Calculated properties

According to WC, rhombohedral TaNbC2 [R-3m, No. 166] (under 3 GPa pressure) has a mean density of states in a window of roughly ±0.2 eV centred on EF of 0.333 states/eV per atom and an average Fermi velocity of 7.715 10⁵ m/s.
Experimentally, CdSe (P63mc) has a volume of 28.05 Å³/atom (diffraction). At the DFT (PBE) level, wurtzite cadmium selenide [P63mc, No. 186] shows an average volume per atom of 30 Å3/atom.